Computed values

MnFe7 (Im-3m, cubic); DFT (PBEsol); calculated band gap: 0.00 eV
ZnSnBi2 (Fm-3m); r2SCAN meta-GGA; formation energy: 0.31 eV/atom
YInMn2O7 (Imma); r2SCAN+rVV10; formation energy: -2.53 eV/atom
TiTa5Ge3 (R3, rhombohedral), +1.6% biaxial strain in the (0001) plane; PET-OMat-S (machine-learned potential); energy relative to the unstrained cell: 5.547 meV/atom; mean in-plane stress, positive in tension: 3.032 GPa
lanthanum ferrite (Imma, orthorhombic), -1.6% biaxial strain in the (001) plane; DFT (PBEsol); density of states within about 0.2 eV of the Fermi level: 0.540 states/eV per atom; spin polarisation near the Fermi level: -64.51 %; largest spin moment on one atom: 2.377 μB [experimental value: unstrained LaFeO3 (orthorhombic perovskite, Pnma): ordered moment 4.6 μB (for Fe)]
C6H22N2O6P2 (P2_1/c, monoclinic); vdW-DF-C09; calculated smallest direct gap: 6.567 eV
AlB2-type chromium diboride; DFT (PBEsol); volume: 7.4 Å³/atom [experimental value: volume 7.82 Å³/atom (diffraction)]
C6H23N3NiO7Te (P-1, triclinic); HSE06 hybrid DFT; largest spin moment on one atom: 1.733 μB